First-principles data

Compound  Symmetry  Case  Method  Remark  Result  observed
Cs4BiTaF12  P-3m1  -  SevenNet-0+D3(BJ) (machine-learned potential)  -  atomic volume 22.5 Å³ per atom  -
half-Heusler PtSbSc  -  -  PET-OMat-S (machine-learned potential)  -  atomic volume 21.7 Å³ per atom  -
rock-salt indium nitride  Fm-3m  -  r²SCAN  -  atomic volume 12.7 Å³ per atom  InN (P63mc): volume = 15.39 Å³/atom (diffraction)
Hf<sub>2</sub>KO<sub>6</sub>Sc  I-42m  -  LDA  doubtful  electron band mass 4.08 m0  -
Si<sub>8</sub>Ti<sub>3</sub>V  Amm2  -  r²SCAN  -  mass density 4.192 g/cm^3; mean NN distance 2.474 Å; length of lattice vector a 7.114 Å; unit-cell edge length b 3.496 Å; unit cell dimension c 13.36 Å; average V-site bond length (10 nearest neighbors) 2.617 Å  -
GeHfRh  P-62m  -1% strain applied along the [0001] axis  MACE-MPA-0 (machine-learned potential)  -  atomic volume 16.6 Å³ per atom  -
Sr2GaTaO6  I4/m  +1% biaxial strain in the (001) plane  HSE06@PBE  -  theoretical smallest valence-to-conduction band gap at the same k-point 5.890 eV  -
tin diselenide  -  free-standing 2D crystal, biaxial in-plane strain ε = +1.5%  GGA-PBEsol  -  E<sub>strained</sub> − E<sub>unstrained</sub> 4.183 meV per atom; average in-plane stress (tensile positive) 1.131 N/m  -
InN<sub>4</sub>Sc<sub>2</sub>Y  P2/m  sheared by +4.5% between the [100] and [010] axes  GGA-PBEsol  without LO-TO splitting  maximum zone-center phonon frequency (no LO-TO splitting) 615 cm^-1  -
Zr2Ti2Si3Ge  Pm  -  GGA-PBEsol  -  minimum distance from Ti to its nearest neighbors 2.563 Å; largest Ti–ligand distance in the first coordination shell 2.827 Å  -
PtSeTe  P3m1  -  LDA  -  formation energy -0.41 eV per atom  -
CoMn  P-6m2  -1.5% strain applied along the [0001] axis  r²SCAN  -  mean transverse strain ε<sub>trans</sub> 0.367 %  -
ReTe2  -  sheet  PW91  -  min. optical phonon freq. at Γ (imag. as negative) 119.3 cm^-1  -
tetragonal Ruddlesden-Popper Sr3Hf2O7  I4/mmm  -2% uniaxial strain along [110]  GGA-PBEsol  -  length of lattice vector a 4.063 Å; unit cell dimension c 20.85 Å; mass density 7.065 g/cm^3; mean NN distance 2.168 Å; minimum distance from Hf to its nearest neighbors 2.032 Å; largest Hf–ligand distance in the first coordination shell 2.075 Å  -
MoO<sub>8</sub>TaV  Cm  uniaxial [001] strain of +2%, laterally clamped  HSE  -  theoretical E<sub>g</sub> 2.33 eV  -
AgCl<sub>6</sub>Li<sub>5</sub>  P-3m1  -3% strain applied along the [1-100] axis  GGA-PBEsol  -  length of lattice vector a 3.542 Å; unit cell dimension c 18.13 Å; mass density 2.939 g/cm^3; mean NN distance 2.511 Å; minimum distance from Cl to its nearest neighbors 2.489 Å; largest Cl–ligand distance in the first coordination shell 2.738 Å  -
HfSi3C2Ge2  P3m1  -  GGA-PBE  -  atomic volume 15.0 Å³ per atom  -
Hf<sub>2</sub>LaNaO<sub>6</sub>  I-42m  -  GGA-PBEsol  without LO-TO splitting  maximum zone-center phonon frequency (no LO-TO splitting) 826 cm^-1  -
C<sub>2</sub>SiW  Cm  uniaxial [100] strain of +1%, laterally clamped  GGA-PBEsol  -  E<sub>strained</sub> − E<sub>unstrained</sub> 1.444 meV per atom; uniaxial stress σ (positive in tension) 4.051 GPa  -
Mg<sub>3</sub>S<sub>4</sub>Zn  C2/m  biaxially strained by +2.4% in the (010) plane  PET-OMat-S (machine-learned potential)  -  E<sub>strained</sub> − E<sub>unstrained</sub> 9.079 meV per atom; average in-plane stress (tensile positive) 3.399 GPa  -
CuLi<sub>2</sub>Sb  Fm-3m  lattice fixed to that of NaLi<sub>2</sub>Sb  HSEsol  -  magnetic moment 0.00 μB/atom  -
NaCl-type hafnium carbide  -  -  LDA  -  mass density 13.18 g/cm^3; mean NN distance 2.289 Å; length of lattice vector a 4.579 Å; average Hf-site bond length (6 nearest neighbors) 2.289 Å  density = 12.76 g/cm³ (cubic, theoretical density), a = 4.64 Å
monoclinic Al1 Ga1 In4 Lu4 N10  Pm  at the lattice parameters of Sc4In4AlGaN10  GGA-PBEsol  doubtful  theoretical smallest valence-to-conduction band gap at the same k-point 1.685 eV  -
CuIr  P-6m2  -2.25% strain applied along the [1-100] axis  GGA-PBEsol  -  theoretical E<sub>g</sub> 0.00 eV  -